crystal; symmetry; theory; remark; formation energy [eV per atom]; experiment
O6 Sc2 Ti1 Zn1; R3̄; DFT-LDA; -; -3.27; -
In1 S1 Sb3 Se3 Te2; Cm; r2SCAN+D3(BJ)-ATM; -; -0.32; -
Cu1 Ga2 Ni2 Ru1 Ta2; C222; HSE; -; -0.33; -
S1 Se7 Ti1 Zr3; P3m1; HSE06+D3(BJ); -; -1.51; -
Ni1 Sc1; Pm3̄m; DFT-LDA; -; -0.53; formation enthalpy -0.463 eV per atom (give or take 0.024, by direct synthesis calorimetry)
Hf2 Rh9 Ti1; P3̄m1; GGA-PBEsol; -; -0.69; -
CoAgTe4; P2/m; GGA-PBEsol; -; -0.12; -
Ga1 In2 N1 Sb2; P3m1; DFT-LDA; doubtful: it includes the strain energy of another functional's geometry; 0.15; -